Computed values

Bi2RuAlO6 [Fm-3m], at 4 GPa
functional: LDA
remark: doubtful
magnetic moment: 0.0 μB/atom

CrSe2 [P-3m1], (0001) in-plane biaxial strain of -0.75%
functional: r²SCAN
magnetic moment: 0.8 μB/atom

RuCo [Pm-3m]
functional: GGA-PBE
magnetic moment: 0.9 μB/atom

WVO4 [Cmmm]
functional: GGA-PBEsol
magnetic moment: 0.3 μB/atom

CsCl-type ErZn, ε = +2% along [110], all other strain components zero
functional: GGA-PBE
magnetic moment: 1.2 μB/atom

B2 CoFe
functional: r²SCAN
magnetic moment: 2.4 μB/atom
measured: saturation moment per atom 2.42 μB (ordered alloy)

Cr2OSe [P-4m2], FM ordering
functional: SCAN
magnetic moment: 1.5 μB/atom

Pb2RuNbO6 [P4/mmm], (001) in-plane biaxial strain of -2%
functional: GGA-PBE
magnetic moment: 0.1 μB/atom

CsCl-type CoTi
functional: GGA-PBEsol
magnetic moment: 0.4 μB/atom

Cs2CuF6 [Fm-3m], -3% axial strain in the [111] direction
functional: GGA-PBE
magnetic moment: 0.1 μB/atom

L10 FePd, at 10 GPa
functional: GGA-PBEsol
magnetic moment: 1.6 μB/atom
measured: Fe0.5Pd0.5 (alloy, Fm-3m) at ambient pressure: saturation moment per atom 1.604 μB

LiCo6B4 [P-6m2]
functional: WC
magnetic moment: 0.1 μB/atom

BiCrS2Br2 [Pmm2]
functional: r²SCAN
magnetic moment: 0.5 μB/atom

CoCl2, isolated sheet, +2% in-plane uniaxial strain perpendicular to the shortest lattice vector, other dimensions fixed
functional: HSEsol
magnetic moment: 1.0 μB/atom

FePtB [Ima2]
functional: LDA
magnetic moment: 0.7 μB/atom

IrCo2Ni [P3m1]
functional: GGA-PBE
magnetic moment: 1.1 μB/atom